We ran rigid-ion Morse (force field) on Al2 Ge1 O7 Si1 (space group Cm) and found that its volume is 10.3 Å³/atom. We ran PBEsol on β-NbPO₅ (space group Pnma) (-2% uniaxial strain along [100]) and found that its longest distance from P to its first shell of neighbours is 1.541 Å and its mean transverse strain is 0.700 %. We ran PBE on Co4 Fe3 Ni2 Si3 (space group P3̄m1) (-1% biaxial strain in the (0001) plane) and found that its density of states within about 0.4 eV of the Fermi level is 0.858 states/eV per atom, its spin polarisation near the Fermi level is -47.89 %, its largest spin moment on one atom is 2.750 μB, its energy relative to the unstrained cell is 2.066 meV/atom and its mean in-plane stress, positive in tension is -3.516 GPa. We ran PBE+U on Mn1 O4 Sb2 (space group P4₂/mbc) and found that its lattice constant a is 8.875 Å and its lattice constant c is 6.143 Å. When it is measured, a = 8.685, c = 5.98 Å (Pb3O4 type). When LiAgClBr (space group P4/mmm) (+2.4% biaxial strain in the (100) plane) is calculated with PBE (remark: doubtful), the lowest optical phonon at the zone centre (negative if imaginary) is -158.0 cm⁻¹. We ran PBE on F3 V1 (space group R3̄c) and found that its largest spin moment on one atom is 1.880 μB. We ran HSEsol on a nanosheet of Cr1 Ta1 Te4 (remark: doubtful: this k-mesh is coarse for a metal) and found that its work function is 4.72 eV. When Mo1 S4 Sn1 (space group P2₁/m) (-1% biaxial strain in the (001) plane) is calculated with RPBE, the computed band gap is 0.00 eV. We ran PBE+D3(BJ) on S1 Se1 Zr1 (space group P3̄m1) and found that its volume is 23.0 Å³/atom. We ran SCAN on N2 Nb1 Ru1 (space group P4/mmm) (at 12 GPa) and found that its volume is 10.1 Å³/atom. When TiV2 (space group Fd-3m) (+1.5% uniaxial strain along [111]) is calculated with MEAM (force field), the energy relative to the unstrained cell is 1.801 meV/atom and the uniaxial stress, positive in tension is 2.573 GPa. When zincblende CdTe (space group F4̄3m) is calculated with CHGNet 0.3.0 (machine-learned potential), the volume is 36.5 Å³/atom. Experimentally, CdTe (F-43m) has a volume of 34.01 Å³/atom (diffraction). When hcp Fe (space group P6₃/mmc) (+1.5% uniaxial strain along [11-20]) is calculated with PET-OMAD-S (machine-learned potential), the volume is 9.9 Å³/atom. Experiment gives unstrained Fe (Im-3m) a volume of 11.76 Å³/atom (298 K, diffraction). When Al1 O6 Sc2 Y1 (space group P6̄m2) is calculated with SCAN, the energy of formation is -3.58 eV/atom. When Al3Sb2Bi (space group I-4m2) is calculated with PBE, the bulk modulus is 46 GPa. When wurtzite ZnS is calculated with PBEsol, the volume is 19.2 Å³/atom. In the lab, ZnS (P63mc) shows a volume of 19.81 Å³/atom (diffraction).